GdAsTe (Pnma): calculated and measured properties

Volume
- calculated, r2SCAN+rVV10: 25.56 Å³/atom
- calculated, r²SCAN: 25.97 Å³/atom
- measured: 25.32 Å³/atom (153 K, diffraction)